SrSiAs2 (space group I-42d, no. 122) by PBE0 => computed smallest direct gap 2.375 eV
Pb3SnS4 (space group C2/m), -1.5% biaxial strain in the (001) plane by r2SCAN (remark: doubtful: the gap is so narrow that the bands may be crossed or inverted) => computed smallest direct gap 0.237 eV
Sn5S2SeTe2 (space group C2/m) by B3LYP+SOC => computed smallest direct gap 0.469 eV
Mg3CdO2S2 (space group C2, no. 5) by HSE06 => computed smallest direct gap 3.062 eV
InGa3N4 (space group Pmm2, no. 25) by SOGGA => computed smallest direct gap 0.802 eV [expt.: In0.25Ga0.75N (alloy, wurtzite, P63mc): band gap 2.71 eV (film, spectroscopic ellipsometry)]
hexagonal BaBr2 (space group P-62m, no. 189), +1.5% [1-100] uniaxial strain by HSE06 => computed smallest direct gap 4.951 eV
ZnGa2Se4 (space group P-42m, no. 111) by HISS => computed smallest direct gap 2.645 eV [expt.: ZnGa2Se4 (defective stannite, I-42m): band gap 2.44 eV (single crystal, 0 K, temperature-dependent optical absorption)]
wurtzite AlAs, -2.4% [0001] uniaxial strain by HSE06 => computed smallest direct gap 2.268 eV [expt.: unstrained AlAs (zincblende, F-43m): smallest direct gap 3.03 eV (300 K, excitonic gap, photoluminescence)]
NaZnAs (space group P-6m2, no. 187) by HISS => computed smallest direct gap 1.428 eV
Cs2K2BeSb2 (space group R-3m, no. 166) by PBEsol => computed smallest direct gap 1.025 eV
RbNaSn2Cl6 (space group R3, no. 146) by HSE06 => computed smallest direct gap 4.094 eV
In2Al5Sb7 (space group R3m, no. 160) by r2SCAN0+SOC => computed smallest direct gap 1.885 eV
Ca2Y2AgAuTe6 (space group Amm2, no. 38), +1% isotropic strain within the (001) plane by PBEsol => computed smallest direct gap 0.777 eV
Mg5SSe4 (space group I4/mmm, no. 139) by evGW@r2SCAN => computed smallest direct gap 3.720 eV
InAl2N3 (space group P3m1, no. 156), +0.75% isotropic strain within the (10-10) plane by HSE06 => computed smallest direct gap 2.051 eV
LaTeF (space group P4/nmm, no. 129) by HSE06 => computed smallest direct gap 1.343 eV